DFT results

* MgZn4Se5 (I-4): DFT-r2SCAN bulk modulus K 62 GPa
* Mg2 N3 V1 (#36): DFT-r2SCAN r2SCAN high-frequency relative permittivity 5.69
* Pt1 Si1 Sr1 (#198), (520) facet: r2SCAN+rVV10 WF 3.59 eV
* NaAuSn (Pnma): the bands' velocities (r2SCAN, with PBEsol's spin-orbit correction) unscreened plasma frequency ωp from the r²SCAN functional 3.82 eV
* O5 Pb3 Ti1 (#4): HSEsol volume 17.5 Å³/atom
* ordered Cd₀.₅Zn₀.₅Te₀.₂₅Se₀.₇₅ (#5), (301̄) facet: r2SCAN+rVV10 specific surface energy 0.47 J m⁻²
* In3 Nb12 Ta1 (#47), (101) facet: DFT-r2SCAN specific surface energy 2.08 J m⁻²
* NaMgAs (P4/nmm): DFT-HSE06 calculated Eg (direct) 1.78 eV
* Mg1 O5 Zr2 (#63), temperature: 300: DFT-HSE06 c-axis κl at room temperature obtained by solving the BTE at the HSE06 level 10.04 W/m·K
* orthorhombic GeS, temperature: 300: r2SCAN+D3 largest principal value of the r2SCAN BTE lattice thermal conductivity tensor at room temperature 10.40 W/m·K, average lattice thermal conductivity κL at room temperature without isotope scattering (Boltzmann transport equation, r2SCAN) 5.86 W/m·K, Γ_4ph/Γ_total of heat-carrying phonons at room temperature (r2SCAN, BTE) 6.8 %, Λ at κ_cum/κL = 0.5 (r2SCAN phonon BTE, 300 K) 23.9 nm, lattice thermal conductivity along the a axis at room temperature from the Boltzmann transport equation with r2SCAN 1.97 W/m·K, b-axis lattice thermal conductivity at room temperature from the Boltzmann transport equation with r2SCAN 10.40 W/m·K [expt.: thermal conductivity 2 W/(m K) (single crystal, 298 K, approximate)]
* Al6 Ni5 (#71): linear response in r2SCAN λ 0.26
* C1 Cl1 F3 (#36): HSE06+D3 calculated Eg (direct) 8.51 eV, density 1.97 g cm⁻³, decomposition energy (negative if stable) 25 meV/atom
* ordered HgTe₀.₂₅Se₀.₅S₀.₂₅ (#121), (102) facet: r2SCAN+rVV10 specific surface energy 0.30 J m⁻²
* cubic Laves phase HfNi₂: DFT-r2SCAN root-mean-square band velocity at EF 2.95 10⁵ m/s, a-axis plasma frequency 3.12 eV, unscreened plasma frequency along b 3.12 eV, Drude plasma frequency for E ∥ c 3.12 eV
* Ge1 Li2 O3 (#15): DFT-HSE06 calculated Eg (direct) 6.74 eV, density 4.45 g cm⁻³, decomposition energy (negative if stable) 14 meV/atom [expt.: Ge1 Li2 O3 (Cmc21): optical gap 6.0 eV, density 3.53 g/cm³ (294 K)]
* gamma-TiH (#131): DFT-r2SCAN electrical resistivity due to phonon scattering at room temperature in the direction of highest conductivity (r²SCAN plus any spin-orbit coupling correction) 16.59 μΩ·cm